First-principles data

[PBE] CdHgTe2 (R3m), (11-20) surface, 9.2 Å film: ionisation energy = 5.03 eV
[PBEsol] alpha-zinc diphosphide(001) surface (P4_32_12), 18.4 Å thin film: ionisation energy = 5.00 eV
[PBE] alpha-gallium oxide(0001) surface (R-3c), 11.2 Å thin film: ionisation energy = 6.96 eV
[r²SCAN] beta-sodium disulfide(11-20) surface (P6_3/mmc), 6.7 Å thin film: ionisation energy = 4.28 eV
[PBEsol+D3(BJ)] trigonal ordered CdS0.5Se0.5(11-20) surface (P3m1), 6.4 Å thin film: ionisation energy = 5.98 eV
[PBE] chalcopyrite zinc tin antimonide(110) surface, 4.5 Å thin film: ionisation energy = 4.80 eV
[PBE] vacancy-ordered double perovskite cesium hexachloroplumbate(IV) (Fm-3m), (111)-oriented surface, 6.3 Å thin film: ionisation energy = 6.94 eV
[PBE] rhombohedral In1 O4 Sc1 Zn1(11-20) surface (R3m), 3.4 Å thin film: ionisation energy = 5.84 eV
[PBE+D4] monoclinic Bi1 Sb1 Te3 (P2_1/m), freestanding sheet, 1-layer-thick film: ionisation energy = 5.11 eV
[PBEsol+D3(BJ)] orthorhombic ordered In0.8Ga0.2P(100) surface (Imm2), 8.2 Å thin film: ionisation energy = 5.27 eV
[LDA] trigonal Be1 S3 Zn2(11-20) surface (P3m1), 3.7 Å thin film: ionisation energy = 6.61 eV
[WC] CuPt-ordered GaAs0.5Sb0.5(11-20) surface, 10.6 Å thin film: ionisation energy = 4.62 eV
[PBE] w-BN (P63mc), (11-20) surface, 7.7 Å film: ionisation energy = 6.62 eV
[WC] silicon(111) surface, H-passivated thin film, t = 18.8 Å: ionisation energy = 4.71 eV
[PBEsol] β-tin nitride(0001) surface, 8.6 Å thin film: ionisation energy = 5.78 eV; vs observed: Sn3N4 (Fd-3m): ionisation energy = 5.9 eV (film)
[HSE06] rhombohedral ordered AlP0.5As0.5(11-20) surface (R3m), 9.9 Å thin film: ionisation energy = 5.96 eV
[PBEsol] In2GaAlP4 (P3m1), (11-20) surface, 6.1 Å film: ionisation energy = 5.55 eV
[HSE06] trigonal platinum disulfide (P-3m1), freestanding sheet, 1-layer-thick film: ionisation energy = 7.04 eV
[optB88-vdW] wurtzite aluminum phosphide(10-10) surface, 16.7 Å thin film: ionisation energy = 5.91 eV
[PBEsol+D3(BJ)] ordered AlTe0.5Se0.5, freestanding sheet (remark: doubtful): ionisation energy = 5.09 eV
[HSE06@PBE] 3C-SiC (F-43m), (110) surface, 6.2 Å film, hydrogen-capped: ionisation energy = 5.77 eV
[PBE+D3(BJ)] SnPtSe4 (C2/c), sheet, 2 layers: ionisation energy = 5.51 eV
[PBEsol] rhombohedral K4 P2 Zn1(11-20) surface (R-3m), 11.2 Å thin film: ionisation energy = 2.75 eV
[HSE06@PBE] ZrO2 (Pca21), (100) surface, 8.0 Å film (remark: doubtful: the cells may differ in a second way, such as a distortion that only some of them made, so their differences needn't come from the stated change): ionisation energy = 8.37 eV